| Formula | Space group | Case | Functional | Result | lab value |
|---|---|---|---|---|---|
| ordered Ba0.5Sr0.5Ga2O4 | P-31m | at the lattice parameters of BaSrAl4O8 | HSE06+BSE | RI at 589 nm (incl. excitons) 1.921 | - |
| Pd3In | Pm-3m | (111) in-plane biaxial strain of +0.75% | OFR2 | mean density of states in a window of roughly ±0.2 eV centred on E_F 0.811 states/eV per atom; mean magnitude of the group velocity on the Fermi surface 3.534 10⁵ m/s; ΔE vs. the undeformed cell 1.429 meV per atom; average in-plane normal stress (+ tensile, − compressive) 1.955 GPa | - |
| Ga6PSb5 | P3m1 | - | HSE | theoretical E_gap 0.00 eV | - |
| Ga4Al2N4SbP | Cm | (100)-plane biaxial strain: +3%, cell clamped out of plane | r²SCAN | mean density of states in a window of roughly ±0.4 eV centred on E_F 0.082 states/eV per atom; ΔE vs. the undeformed cell 25.50 meV per atom; average in-plane normal stress (+ tensile, − compressive) 8.673 GPa | - |
| Y2TiNbGe2 | P-4m2 | - | LAK | mean density of states in a window of roughly ±0.2 eV centred on E_F 0.795 states/eV per atom; maximum local spin moment 0.000 μ_B | - |
| WMnFeAl | F-43m | - | r²SCAN | atomic volume 12.3 Å³/atom | - |
| BaS | P63/mmc | - | DFT-LDA | atomic volume 30.6 Å³/atom | BaS (Fm-3m): volume 32.58 Å³/atom (diffraction) |
| TiCu2Zn | Fm-3m | at the lattice parameters of ZrCu2Zn | DFT-LDA | single-crystal elastic constant C44 76.23 GPa; Poisson's ratio from the Hill-averaged bulk and shear moduli 0.307 | - |
| SrMg2InSn | I4mm | - | PET-OMAD-S (machine-learned potential) | single-crystal elastic constant C44 26.53 GPa; Poisson's ratio from the Hill-averaged bulk and shear moduli 0.258; polycrystalline longitudinal sound velocity 3.853 km/s; polycrystalline transverse sound velocity 2.199 km/s; Debye temperature from elastic wave velocities 241.8 K | - |
| chalcopyrite MgSiN2 | - | - | PET-MAD-S 1.6+D3(BJ) (machine-learned potential) | lowest q = 0 optical phonon frequency ν_opt (minus sign if imaginary) 298.3 cm-1; lattice thermal conductivity at 300 K, averaged over x, y and z 59.94 W m⁻¹ K⁻¹; κ_L perpendicular to c at 300 K 62.25 W m⁻¹ K⁻¹; lattice thermal conductivity in the c direction at 300 K 55.33 W m⁻¹ K⁻¹; directionally averaged lattice thermal conductivity at 300 K without isotope scattering 63.89 W m⁻¹ K⁻¹ | MgSiN2 (Pna21): thermal conductivity 23 W/(m K) (ceramic, 300 K), thermal conductivity 23 W/(m K) (polycrystal, 300 K) |
| hexagonal WC | P-6m2 | (11-20) in-plane biaxial strain of -1.5% | r²SCAN | mean density of states in a window of roughly ±0.2 eV centred on E_F 0.136 states/eV per atom; ΔE vs. the undeformed cell 13.54 meV per atom; average in-plane normal stress (+ tensile, − compressive) -14.36 GPa | - |
| SrGaAlTe4 | P4/nbm | - | PET-MAD-S 1.6 (machine-learned potential) | formation energy per atom -0.97 eV atom⁻¹ | - |